First-principles data

* CoNi3Ge2Si2 (space group Pmm2), -2.4% uniaxial strain along [010]: DFT-r2SCAN volume 12.0 Å³ per atom
* thallium tin chloride Tl2SnCl6 (space group Fm-3m), at 1 GPa: CHGNet 0.3.0 (machine-learned potential) volume 28.6 Å³ per atom [experiment: Tl2SnCl6 (Fm-3m) at ambient pressure: volume 27.53 Å³/atom (diffraction)]
* Ga5Al2P2As5 (space group R3m): DFT-PBE volume 22.8 Å³ per atom
* Mo-Fe compound MoFe (space group Cmme), +2% [100] uniaxial strain, lateral dimensions fixed: DFT-PBEsol net moment 1.06 μB per atom
* α-MoB2 (space group P6/mmm): DFT-PBEsol density of states within about 0.2 eV of the Fermi level 0.485 states/eV per atom, mean Fermi velocity 6.566 10⁵ m/s, shear modulus (Hill average) 170.3 GPa, Young's modulus (Hill average) 434.2 GPa, elastic constant C11 614.5 GPa, elastic constant C12 138.2 GPa [experiment: MoB2 (phase not stated): Young's modulus 569 GPa]
* Al4P2AsSb (space group Pmm2), at 8 GPa: DFT-PBEsol lattice constant a 3.908 Å, lattice constant b 7.828 Å, lattice constant c 5.504 Å, density 3.614 g/cm³, mean distance to the nearest neighbour 2.363 Å, shortest distance from Sb to its first shell of neighbours 2.532 Å
* calcium manganese fluoride CaMnF4 (space group I4/mcm), ε_biax = +2.4% in the (001) plane, all other strains zero: DFT-r2SCAN largest spin moment on one atom 4.212 μB
* SnBiSbSe4 (space group I-4m2): PET-OMAD-S+D3(BJ) (machine-learned potential) lowest optical phonon at the zone centre (negative if imaginary) -98.67 cm⁻¹
* TiSi3O8 (space group Immm): GLLB-SC mean electron mass 1.84 electron masses
* Cd-Ga compound Cd5Ga3 (space group Pmmm): DFT-PBEsol energy of formation 0.06 eV per atom
* Mg5ZnO6 (space group C2/m), -2.4% uniaxial strain along [100]: DFT-PBEsol mean electron mass 0.33 electron masses
* YScSi2O7 (space group C2): DFT-HSE06 calculated smallest direct gap 6.814 eV